DFT results

r2SCAN gives WCrSi4 (C2/m) a V/N of 13 Å^3/atom. PBE gives the (010) surface of Sn2Ge2SeTe3 (Cm) (8.6 Å film) a VBM depth below vacuum of 4.6 eV. r2SCAN predicts that GeSi₆Sn₅ (P31m) has a Vickers hardness predicted by an empirical model of 6.664 GPa, an aggregate compressional wave velocity VP of 5.310 km s⁻¹, an aggregate shear-wave velocity VS of 3.157 km s⁻¹ and a Debye temperature ΘD from the average sound velocity of 350.9 K. PBEsol+D3(BJ) gives a sheet of GaSe (P-6m2) (1 layer) a theoretical band-gap energy of 1.9 eV. Measurements on GaSe (trilayer, P-6m2) find a band gap of 2.3 eV (few layers, film, 3 layers, scanning tunnelling spectroscopy). PBEsol gives CSi₃Sn₂(010) (Imm2) (17.7 Å thick) a density of states within about 0.2 eV of the Fermi energy of 0.233 states/eV per atom. PBEsol predicts that the (110) surface of rutile TiO2 (P42/mnm) (13.0 Å film) has a surface energy of 0.5 J m-2. In the lab, TiO2 (rutile, P42/mnm) shows a mean surface energy of 2.2 J/m² (calorimetry). PBE+D3(BJ) predicts that a nanosheet of ordered Hf₀.₅Zr₀.₅O₂ (C2/m) (thickness 1 layer) has a nearest-neighbor distance averaged over all atoms of 2.103 Å, a thickness d from the bottommost to the topmost atom of 1.937 Å, a lattice constant a of 3.249 Å and a unit-cell parameter b of 5.628 Å. PBE predicts that SnGeS2 (Cm) has an E_form of -0.3 eV per atom. PBEsol gives the (100) surface of TiZr (Pmmn) (10.7 Å film) a work function φ of 3.2 eV. r2SCAN predicts that the N_O defect (site 3 of 3) in ordered Ge₀.₂₅Si₀.₇₅O₂ (Cmmm) (12.5% N-doped) has a net spin magnetisation per cell of 1 μ_B and a largest local spin magnetic moment μ_spin of 0.611 μ_B. PET-MAD-S 1.6+D3(BJ) (machine-learned potential) gives BaH₃NSe₆Sr (P6̄2c) a highest Γ-point phonon frequency of the simulation cell of 2378 cm-1. PBEsol gives MoRu(112̄0) (P6̄m2) (8.2 Å thick) a surface energy of 2.9 J m-2. PBEsol gives MgO₆V₂ (C2/m) a minimum distance between any two atoms of 1.635 Å. HSE06 gives the Bi_Te defect (site 2 of 3) in a sheet of ordered Sb₂Se₁.₅Te₁.₅ (16.7% Bi-doped) (remark: doubtful) a net spin magnetisation per cell of 0.003 μ_B and a largest local spin magnetic moment μ_spin of 0.074 μ_B. rSCAN predicts that the (100) surface of Ga2AlAs3 (Imm2) (6.1 Å film) has a theoretical band-gap energy of 0.6 eV. HSE06@PBE gives InAlO3 (R32) a theoretical band-gap energy of 4.2 eV. PBE predicts that BaO₆PbSrTi (Pmm2) has a compression modulus of 92 GPa. MACE-MPA-0 (machine-learned potential) gives LiNaNb₂O₆ (R3) an enthalpy of mixing ΔH_mix from the R3c end members LiNbO₃ and NaNbO₃ of 13.18 meV/atom. PET-OMAD-S (machine-learned potential) predicts that the (110) surface of NaBi (P4/mmm) (12.2 Å film) has a surface energy of 0.4 J m-2. LDA gives a nanosheet of MoSeTe (P3m1) (2-layer-thick film) an energy of cleavage of 0.3 J m-2. PBE+D3(BJ) gives CGeSi₂(112̄0) (R3m) (6.7 Å thick) (remark: doubtful) a density of states within about 0.2 eV of the Fermi energy of 0.314 states/eV per atom. HSE06+D3(BJ)-ATM predicts that a neutral In vacancy (next to 1 As and 3 Sb) in In5P2AsSb2 (Cm) (30-atom cell) (remark: doubtful) has a net spin magnetisation per cell of 0.500 μ_B and a largest local spin magnetic moment μ_spin of 0.068 μ_B. HSE06 gives a neutral W-on-Se antisite in WSSe (P-6m2) (24-atom cell) (remark: doubtful) a net spin magnetisation per cell of 0.500 μ_B and a largest local spin magnetic moment μ_spin of 0.518 μ_B. PBEsol predicts that a film with its surfaces parallel to the (111) planes of Ag₃Au (t ≈ 7 Å, outermost Ag atoms replaced with Mg) has a density of states within about 0.2 eV of the Fermi energy of 0.401 states/eV per atom. r2SCAN+D3(BJ) predicts that Al4Se3S (Cm) has a lattice constant a of 16.43 Å, a unit-cell parameter b of 3.693 Å and a lattice constant c of 6.394 Å. BLYP predicts that α-ZrSi (Pnma) has a density of states within about 0.4 eV of the Fermi energy of 0.311 states/eV per atom. SevenNet-l3i5 (machine-learned potential) predicts that the Cl_Se defect (site 1 of 3) in ordered MgS₀.₂₅Se₀.₇₅ (R3m) (substituted fraction x = 1/12) has a ΔE_sub of -0.4 eV. PBE predicts that the (110) surface of TaTiSi4 (F222) (4.1 Å film) has a density of states within about 0.2 eV of the Fermi energy of 0.686 states/eV per atom. r2SCAN gives AuCa₃(010) (Pnma) (9.7 Å thick) a work function φ of 2.7 eV. PBEsol gives Ag₄BrCl₄CsIK (Pm) an electron band mass of 0.45 m_e. PBEsol predicts that ordered CdS₀.₆Se₀.₄(112̄0) (R3m) (8.4 Å thick) has a surface energy of 0.4 J m-2. PBE gives the (010) surface of In2ScAlN4 (Cm) (5.2 Å film) a nearest-neighbor distance averaged over all atoms of 1.965 Å, a geometric slab thickness excluding atomic radii of 3.602 Å and a minimum distance between any two atoms of 1.822 Å.